Computed values

ZrO2 (space group Pca21) / PET-MAD-S 1.6 (machine-learned potential) / volume 11.4 Å³/atom; vs expt.: volume 11.28 Å³/atom (diffraction)
Th2CeO6 (thorium cerium oxide) (space group Immm), neutral V_Ce defect, pure-element reservoirs, 36-atom supercell / SevenNet-l3i5+D3(BJ) (machine-learned potential) / formation energy 17.40 eV